Computed values

crystal & symmetry & system & observed & theory & remark & result \\
\hline
trigonal ZrHf$_3$S$_5$Te$_3$ & No. 156 & (0001)-plane biaxial strain: +0.8% & - & MGGAC & doubtful: the gap is so narrow that the bands may be crossed or inverted & calculated smallest direct gap 0.498 eV \\
monoclinic Sn$_2$TaZrTe$_8$ & No. 10 & - & - & r2SCAN+D3(BJ) & - & mean distance from the Te site to its 3 nearest neighbours 2.916 Å \\
Ge2Bi2Se5 & - & sheet, +1% biaxial strain in its plane & - & GW (G₀W₀@PBEsol) & doubtful: the cell may not be fully relaxed & calculated smallest direct gap 1.011 eV \\
orthoenstatite-type MgGeO$_3$ & - & (001)-plane biaxial strain: -1.5% & unstrained MgGeO3 (C2/c): volume 10.88 Å³/atom (293 K, diffraction) & rigid-ion Morse (force field) & - & volume 11.8 Å³/atom \\
trigonal InNbZrC & No. 164 & - & - & r2SCAN & - & energy of formation -0.70 eV/atom \\
Sr3In3Ge2TaO14 & P321 & - & - & SevenNet-0+D3(BJ) (machine-learned potential) & - & shear modulus (Hill average) 20.09 GPa; Young's modulus (Hill average) 56.02 GPa; elastic constant C11 111.6 GPa; elastic constant C12 81.19 GPa; elastic constant C13 61.79 GPa; elastic constant C33 165.8 GPa \\
rhombohedral Hf$_2$MgC & No. 160 & - & - & WC & - & volume 17.9 Å³/atom \\
orthorhombic AuAgNi$_2$W$_2$ & No. 74 & - & - & r2SCAN & - & volume 14.6 Å³/atom \\
orthorhombic Sc$_5$AsO$_4$ & No. 71 & - & - & MACE-MPA-0 (machine-learned potential) & - & energy of formation -2.53 eV/atom \\
tetragonal Na$_2$K$_2$PoS & No. 129 & - & - & PBEsol & - & energy of formation -0.94 eV/atom \\
hexagonal CuNiSr$_2$As$_2$ & No. 187 & - & - & r2SCAN & - & density of states within about 0.2 eV of the Fermi level 0.450 states/eV per atom \\
orthorhombic CuCaO$_2$ & No. 65 & - & - & HISS & - & volume 11.6 Å³/atom \\
tetragonal FeTi$_4$ & No. 87 & - & - & PBEsol & - & calculated band gap 0.00 eV \\
cubic SiC$_2$N$_4$ & No. 224 & - & - & HSE06 & - & volume 20.9 Å³/atom \\
Mg2ZnCdO4 & P1 & Cm order & - & HSE06 & - & calculated band gap 3.13 eV \\
monoclinic Al$_3$Te$_2$Se$_2$ & No. 12 & - & - & r2SCAN & - & density of states within about 0.2 eV of the Fermi level 0.214 states/eV per atom \\